First-principles data

## Bi2SSb2Te5 (R3m)
DFT-LDA results
orientationally averaged effective hole mass (harmonic average): 0.195 m0

## HfO8SiTi2 (Immm)
GGA-PBEsol results
E_form: -3.03 eV atom⁻¹

## LaPb (Pm-3m)
BEEF-vdW results
density of states within about 0.2 eV of the Fermi energy: 1.529 states/eV per atom
Fermi velocity averaged over the Fermi surface: 3.448 10⁵ m/s

## Cu2MnS4Zr (Fmm2)
HSE results
calculated bandgap energy: 2.44 eV

## Hg2MgTe3 (Cmc21)
GGA-PBEsol results
orientationally averaged effective hole mass (harmonic average): 0.106 m0

## delafossite AgInO2 (R-3m), -1% biaxial strain in the (11-20) plane
GAM results
V/N: 15.7 Å^3/atom
experimental value: unstrained AgInO2 (R-3m): volume 14.63 Å³/atom (diffraction)

## Co3Ni4RuSi4 (P-1)
SevenNet-l3i5 (machine-learned potential) results
remark: doubtful: it relaxed to a cell whose proportions differ from the given one's by over 8%
V/N: 11.4 Å^3/atom

## Ag2SnTl3Zr2 (Fmmm)
r2SCAN+SOC results
density of states within about 0.2 eV of the Fermi energy: 0.402 states/eV per atom

## Ba3Ga2Ge2 (Immm), +2.4% (001) biaxial strain, out-of-plane dimension fixed
DFT-LDA results
calculated bandgap energy: 0.00 eV

## C3H12AlN (R3m)
r2SCAN+D3(BJ) results
V/N: 9.0 Å^3/atom

## Ag2CrPd9 (P4/mmm), ↑↓↑↓ spin stacking of (110) planes
MVS results
remark: doubtful
net spin moment: 0.00 Bohr magnetons per atom

## AuCu2GaS4 (Ama2)
GAM results
remark: doubtful: it includes the strain energy of another functional's geometry
total-energy difference E − E(ordered I-42m): 3.596 meV atom⁻¹

## CFN (I4mm)
HSE06+D3(BJ) results
electron effective mass m*: 0.76 m0

## Cu2HgS4Si (I-42m)
BLYP results
V/N: 21.1 Å^3/atom

## Al4BGa3N8 (P3m1)
PET-OMat-S (machine-learned potential) results
C11: 250.5 GPa
C12: 223.6 GPa
C13: 87.09 GPa
C33: 419.9 GPa
C44: 92.99 GPa

## Co4FePt (Pmm2)
SevenNet-0 (machine-learned potential) results
E_form: -0.04 eV atom⁻¹